Computed values

Compound  Symmetry  System  Theory  Remark  Result  experiment
cubic Ag2O  Pn-3m  (111) surface, 10.9 Å film  RPBE  doubtful: it includes the strain energy of another functional's geometry  surface energy σ 0.3 J/m^2  -
tetragonal NaBi (110) surface  P4/mmm, #123  14.4 Å slab  PBEsol  doubtful  density of states within about 0.2 eV of the Fermi energy 0.435 states/eV per atom  -
tetragonal ordered LiCuSe0.5Te0.5  P4mm, #99  -  PBEsol  -  theoretical width of the largest electronic gap close to E_F 0.665 eV; theoretical E_LUMO − E_HOMO 0.665 eV  -
hexagonal GeHfO4  P63mc, #186  Bi_{Ge}, 1 in every 6 substituted  PW91  -  theoretical width of the largest electronic gap close to E_F 3.555 eV; theoretical E_LUMO − E_HOMO 0.456 eV  -
rhombohedral Zr3N2 (0001) surface  R-3c, #167  7.8 Å slab  PBE  doubtful  density of states within about 0.2 eV of the Fermi energy 0.588 states/eV per atom  -
Fe4Co  C2/m  -  MACE-MPA-0 (machine-learned potential)  -  average volume per atom 12 Å^3/atom  -
monoclinic ordered GaTe0.5Se0.5  Cm, #8  sheet, 1L  LDA  doubtful: it includes the strain energy of another functional's geometry  E_form -0.4 eV per atom  -
monoclinic ordered BiSbTe2.5Se0.5  Cm, #8  sheet, 1L  PBE+D3(BJ)  doubtful  electron affinity χ 4.5 eV  -
ZrSnS2TeSe  -  sheet  PBEsol  -  E_form -0.8 eV per atom  -
tetragonal CaPbHf2O6  I-42m, #121  -  PBE  -  average volume per atom 14 Å^3/atom  -
zinc-blende GaBi  F-43m  -  r2SCAN  -  density of states within about 0.4 eV of the Fermi energy 0.088 states/eV per atom  -
trigonal ordered MoS0.5Se1.5  P3m1, #156  Cl_{S}, 1 in every 4 substituted  GFN1-xTB (tight binding)  doubtful: it relaxed to a cell whose proportions differ from the given one's by over 8%  theoretical width of the largest electronic gap close to E_F 0.510 eV; theoretical E_LUMO − E_HOMO 0.000 eV  -
Pb4SnS4Se  I4mm  -  PBEsol  -  theoretical direct band gap 0.332 eV  -
Ga3Te2S  -  sheet  PBEsol  -  E_vac − E_VBM 5.2 eV  -
tetragonal magnesium hydride (100) surface  -  11.2 Å slab  r²SCAN+D3(BJ)-ATM  -  surface energy σ 0.8 J/m^2  -
trigonal In3NAs2  P3m1, #156  S_{As} (site 2 of 2), doped with 25% sulfur  LDA  -  density of states within about 0.4 eV of the Fermi energy 0.216 states/eV per atom  -
AlB2-type yttrium diboride  P6/mmm, #191  -  PBEsol  -  average volume per atom 12 Å^3/atom  volume = 11.98 Å³/atom (diffraction)
trigonal ordered W0.25Mo0.75S0.25Te1.75  P3m1, #156  -  rev-vdW-DF2  -  lattice constant a 3.488 angstrom; cell length c 27.68 angstrom  -
ordered Al1.5Ga0.5PBr  -  sheet  rev-vdW-DF2  doubtful: it includes the strain energy of another functional's geometry  mixing energy relative to isostructural Al2PBr and Ga2PBr sheets -17.21 meV/atom  -
hexagonal YMn6Sn6 (Y166)  P6/mmm, #191  -  TPSS  -  average volume per atom 17 Å^3/atom  -
AlN (aluminum nitride)  -  Cd_{Al}, 1 in every 36 substituted  r²SCAN+D4  -  theoretical width of the largest electronic gap close to E_F 4.180 eV; theoretical E_LUMO − E_HOMO 0.000 eV  undoped AlN (P63mc): band gap = 6.28 eV
tetragonal Ga3AsSb2  I-4m2, #119  neutral Sb_{Ga} (next to 4 Sb), 30-atom host supercell, chemical potentials taken from the elemental phases  rSCAN  doubtful: it includes the strain energy of another functional's geometry  defect formation energy 2.3 eV  -
rhombohedral ordered Ge0.25Sn0.375Si0.375  R3m, #160  -  PET-OMAD-S (machine-learned potential)  -  average volume per atom 26 Å^3/atom  -
orthorhombic WMo2 (010) surface  Cmmm, #65  13.3 Å slab  PBEsol  -  WF 4.8 eV  -